Calculated properties

Task: estimate the HSE06 hybrid DFT result for K₃As (P6₃/mmc, No. 194).
Answer: calculated minimum direct band gap 0.76 eV

Task: estimate the HSE06 hybrid DFT result for SnI₂ (C2/m, No. 12).
Answer: calculated minimum direct band gap 2.39 eV
Experimentally, SnI2 (layered 2H-PbI2 type (1T) monolayer, P-3m1) has a band gap of 2.9 eV (monolayer, film, scanning tunnelling spectroscopy).

Q: What does HSE06 hybrid DFT give for Sn₂AgF₅ (I4/mmm, No. 139)?
A: The calculated minimum direct band gap is 4.42 eV.

Q: What does HSE06 hybrid DFT give for ZrHfSe₄S₂ (Pm, No. 6)?
A: The calculated minimum direct band gap is 1.32 eV.

Task: estimate the HSE06 hybrid DFT result for Ti₃CaBa₂O₉ (Cmm2, No. 35).
Answer: calculated minimum direct band gap 3.75 eV

Q: What does HSE06 hybrid DFT give for BrF₃ (Cmc2₁, No. 36)?
A: The calculated minimum direct band gap is 4.45 eV.

Task: estimate the HSE06 hybrid DFT result for Ag2BaSiSe4 (I222).
Answer: calculated minimum direct band gap 1.52 eV

Q: What does r2SCAN+D4 give for SbS₃F₅ (C2, No. 5)?
A: The calculated minimum direct band gap is 0.75 eV.